Simulation summary

With PBE, we obtain for ordered In0.5Ga0.5P (No. 156) a formation enthalpy of -0.29 eV per atom.
Calculations on Ti2VCN2 (No. 156) with PBE (remark: doubtful: it includes the strain energy of another functional's geometry) yield a formation enthalpy of -1.32 eV per atom.
With PET-OMAD-S (machine-learned potential), we obtain for TiTa2Ru3 (No. 123) a formation enthalpy of -0.46 eV per atom.
Calculations on delafossite CuScO2 (R-3m) with MACE-MPA-0 (machine-learned potential) yield a formation enthalpy of -2.51 eV per atom.
Calculations on GaInBP3 (No. 156) with PBE (remark: doubtful: it includes the strain energy of another functional's geometry) yield a formation enthalpy of -0.02 eV per atom.
Calculations on Zr2NbCN2 (No. 107) with PBE yield a formation enthalpy of -1.32 eV per atom.
With PW91, we obtain for GePdSi (No. 129) (remark: doubtful: it includes the strain energy of another functional's geometry) a formation enthalpy of 0.08 eV per atom.
With PET-OMAD-S (machine-learned potential), we obtain for fluorite-type AuAl2 a formation enthalpy of -0.44 eV per atom. When it is measured, the formation enthalpy is -30.2 kcal/mol (298 K).
Calculations on AuCu3-type ScIn3 (No. 221) with PET-OMAD-S (machine-learned potential) yield a formation enthalpy of -0.37 eV per atom.
With rSCAN, we obtain for K4H3Br (No. 221) (remark: doubtful: it includes the strain energy of another functional's geometry) a formation enthalpy of -0.64 eV per atom.
With PBEsol, we obtain for TaWAl6 (No. 65) a formation enthalpy of -0.21 eV per atom.
Calculations on SrSi (No. 63) with PBEsol yield a formation enthalpy of -0.52 eV per atom. In the lab, SrSi (Cmcm) shows a formation enthalpy of -103.4 kJ/mol (powder, 298 K, Knudsen effusion mass spectrometry and weight loss).
With PET-OMat-S (machine-learned potential), we obtain for vacancy-ordered double perovskite Cs2SnBr6 (Fm-3m) a formation enthalpy of -1.41 eV per atom.
With r²SCAN, we obtain for AsAlNSb (No. 160) a formation enthalpy of 0.38 eV per atom.
Calculations on LiCu2P2 (No. 139) with rev-vdW-DF2 yield a formation enthalpy of -0.32 eV per atom.
Calculations on Hf3WAl2C2 (P3m1) with PBEsol yield a formation enthalpy of -0.58 eV per atom.
With LDA, we obtain for Sr2PdSe3 (No. 71) (remark: doubtful: it includes the strain energy of another functional's geometry) a formation enthalpy of -1.37 eV per atom.
Calculations on TiTaN2 (No. 187) with PBE yield a formation enthalpy of -1.38 eV per atom.
Calculations on Ti4C3N (No. 221) with LDA yield a formation enthalpy of -1.29 eV per atom.
Calculations on MgGeSe3 (R-3) with SCAN (remark: doubtful: it includes the strain energy of another functional's geometry) yield a formation enthalpy of -0.56 eV per atom.
With PET-OMAD-S (machine-learned potential), we obtain for TlSbTe2 (No. 166) a formation enthalpy of -0.20 eV per atom.
With PET-MAD-S 1.6 (machine-learned potential), we obtain for TiMoC (No. 119) a formation enthalpy of -0.48 eV per atom.
With PBEsol, we obtain for cubic Laves phase Au2Bi a formation enthalpy of -0.06 eV per atom.
With PBEsol, we obtain for MoRu2Al (No. 225) a formation enthalpy of -0.29 eV per atom.